Calculated properties

BEEF-vdW gives Ti$_{3}$Nb$_{3}$Ge$_{4}$ (Amm2) (-1% biaxial strain in the (001) plane) an atomic volume of 16.3 Å3/atom.

When NbSn2 (Fddd) at ambient pressure is measured, the volume is 22.19 Å³/atom (diffraction). GGA-PBEsol predicts that NbSn$_{2}$ (Fddd) (at 1 GPa) has an atomic volume of 21.7 Å3/atom.

MS2 predicts that YHfPt$_{2}$ (P4/mmm) has an electronic density of states near the Fermi level (within about 0.2 eV) of 0.725 states/eV per atom and an avg. Fermi velocity v$_{F}$ of 4.660 10⁵ m/s.

HSE gives Sc$_{6}$AlSn (P4/mmm) (+3% shear strain between [001] and [100]) a calculated E$_{gap}$ of 0.00 eV.